Simulation summary

In the lab, O4PY (I41/amd) shows an optical gap of 8.55 eV (powder, 7 K, exciton peak in VUV luminescence excitation spectrum). LDA gives xenotime O$_{4}$PY a calculated smallest direct gap of 6.224 eV.
LAK predicts that rock-salt SrS (space group Fm-3m) (+0.5% uniaxial strain along [001]) has a hole mass (harmonic mean over directions) of 0.607 m_e, an energy relative to the unstrained cell of 0.174 meV/atom and a uniaxial stress, positive in tension of 0.564 GPa.